Simulation summary

Crystal & Space group & Case & experiment & Theory & Result \\
\hline
Hg4SSe2Te & P3m1 & - & - & PBE & stiffness matrix element C44 11.20 GPa; Hill-averaged Poisson ratio 0.356; speed of sound (longitudinal, polycrystalline) 2.797 km/s; isotropic aggregate V_S 1.324 km/s; elastic Debye temperature θ_D 140.6 K \\
B3 AlSb & - & on the lattice of GaSb & unstrained AlSb (F-43m): shear modulus 31.9 GPa, Young's modulus 83 GPa (polycrystal, 298 K), C11 87.7 GPa (single crystal, 300 K); unstrained AlSb (zinc blende, F-43m): C12 43.41 GPa (300 K), C44 40.76 GPa (300 K) & r2SCAN & VRH shear modulus G 32.62 GPa; E_Hill 83.26 GPa; stiffness matrix element C11 91.99 GPa; stiffness matrix element C12 47.03 GPa; stiffness matrix element C44 41.87 GPa \\